Simulation summary

compound & space group & lab value & method & remark & calculated energy gap [eV] \\
\hline
K$_{3}$AgO & Pm$\bar{3}$m & - & hybrid DFT (HSE06) & - & 1.4 \\
Cs$_{2}$BiClF$_{4}$ & Amm2 & - & hybrid DFT (HSE06) & - & 5.0 \\
BaCuScTe$_{3}$ & Cmcm & - & hybrid DFT (HSE06) & - & 0.9 \\
Os$_{3}$As$_{2}$P$_{4}$ & Pnnm & - & DD-r2SCANH with spin-orbit coupling & - & 1.1 \\
CrMnCo4Si2 & P4/mmm & - & DFT-PBE & - & 0.0 \\
V7O8 & Amm2 & - & r2SCAN+U & - & 0.5 \\
Rb$_{2}$FeVF$_{6}$ & I4/mmm & - & DFT (r2SCAN) & - & 0.9 \\
BaSrAl$_{8}$Te$_{14}$ & P1 & - & r2SCAN+rVV10 & - & 2.1 \\
CsBe2(BO3)F2 & R32 & optical gap = 8.23 eV (UV absorption edge) & hybrid DFT (HSE06) & - & 7.8 \\
NaMgI3 & C2/m & - & hybrid DFT (HSE06) & - & 4.3 \\
double perovskite strontium zinc tungstate & P2$_{1}$/c & - & hybrid DFT (HSE06) & - & 4.6 \\
K$_{2}$LaBiSe$_{4}$ & P2/m & - & hybrid DFT (HSE06) & - & 2.4 \\
HfNi$_{2}$OsB$_{2}$ & P6$_{2}$22 & - & DFT (r2SCAN) & - & 0.0 \\
PrSeS & P21/c & - & hybrid DFT (HSE06) & 4f levels left out & 1.4 \\
CaH2 & Fm-3m & - & hybrid DFT (HSE06) & - & 1.1 \\
LaIrF$_{6}$ & R$\bar{3}$m & - & hybrid DFT (HSE06) & - & 4.5 \\
KAu$_{3}$S$_{2}$ & P6$_{3}$mc & - & HSEsol & - & 2.9 \\
BaB$_{2}$Se$_{4}$ & Cc & - & DFT-PBE & - & 2.2 \\
Ba4Zr5O14 & Cmmm & - & hybrid DFT (HSE06) & - & 4.5 \\
barium iodate & P$\bar{3}$ & - & hybrid DFT (HSE06) & - & 5.3 \\
Ba$_{2}$FeO$_{3}$ & P2$_{1}$/c & - & hybrid DFT (HSE06) & - & 3.5 \\
rubidium germanium bromide & Pna2$_{1}$ & RbGeBr3 (perovskite): band gap = 2.74 eV & hybrid DFT (HSE06) & - & 2.5 \\
Zn$_{2}$TcO$_{4}$ & Imma & - & r2SCANh & - & 2.6 \\
Tl$_{2}$Sr$_{2}$SnS$_{4}$ & P$\bar{3}$m1 & - & hybrid DFT (HSE06) & - & 2.0 \\
CuScP$_{2}$Se$_{6}$ & P$\bar{3}$1c & - & hybrid DFT (HSE06) & - & 1.8 \\
U$_{3}$Ni$_{3}$Bi$_{4}$ & I$\bar{4}$3d & band gap = 0.1 eV (Arrhenius fit of resistivity) & DFT-PBEsol & - & 0.0 \\
Lu$_{2}$CI$_{2}$ & R$\bar{3}$m & - & hybrid DFT (HSE06) & - & 1.1 \\
thallium bismuth sulfide & C2/c & TlBiS2 (R-3m): band gap = 0.4 eV & r2SCAN+rVV10 & - & 1.0 \\
SrCaBiH & P4/nmm & - & HSE06 with spin-orbit coupling & - & 0.6 \\
magnesium sulfide & P4$_{2}$/mnm & - & hybrid DFT (HSE06) & - & 4.5 \\
CaUO$_{3}$ & Pnma & - & r2SCAN+rVV10 & - & 0.5 \\
Ba$_{3}$Bi$_{2}$Si$_{3}$O$_{12}$ & P$\bar{3}$ & - & an optimally tuned hybrid with spin-orbit coupling & - & 5.1 \\